Simulation summary

We ran GGA-PBEsol on Cd2MgSTe2 (P3m1) and found that its computed energy gap is 0.72 eV.
Experimentally, O6PbV2 (Pnma) has a band gap of 2.6 eV. We ran HSE12s on O6PbV2 (P-31m) and found that its computed energy gap is 1.37 eV.
When SrYSi (P4/nmm) is calculated with HSE, the computed energy gap is 0.00 eV.
We ran rVV10 on TiSnPtS6 (P3m1) (remark: doubtful: the cells may differ in a second way, such as a distortion that only some of them made, so their differences needn't come from the stated change) and found that its computed energy gap is 0.20 eV.
When In3Ga2P4As (Imm2) (-1.5% biaxial strain in the (001) plane) is calculated with HSE, the computed energy gap is 1.39 eV.
When W2TiSe4Te2 (P3m1) (on the lattice of W2CrSe4Te2) is calculated with HSE12, the computed energy gap is 0.00 eV.
When Ga2InN4Sc (R-3m) is calculated with HSE, the computed energy gap is 2.60 eV.
We ran HSE on AgNO3 (R-3c) (+4.5% shear strain between [0001] and [11-20]) and found that its computed energy gap is 3.34 eV.
We ran HSE on CSi7Sn2 (R3m) and found that its computed energy gap is 0.00 eV.
We ran RS-DDH on Cs5ClI4 (Immm) and found that its computed energy gap is 6.44 eV.
When Fe4Ga2TaV (I4/mmm) is calculated with PBEsol+DMFT, the computed energy gap is 0.00 eV.
When Ge3Mg2S3Se2 (R-3m) is calculated with HSE, the computed energy gap is 1.14 eV.
We ran HISS on AuBi2K4Rb (R-3m) and found that its computed energy gap is 1.01 eV.
We ran PBEsol+SOC on CaRu2Sb2 (I4/mmm) and found that its computed energy gap is 0.00 eV.
We ran DFT-LDA on Pb2Sn2SSe3 (Pmm2) (+1.5% uniaxial strain along [010]) and found that its computed energy gap is 0.00 eV.
When InRbS4Y2 (P-6m2) ((11-20) plane strained biaxially by +1%) is calculated with HSE, the computed energy gap is 2.40 eV.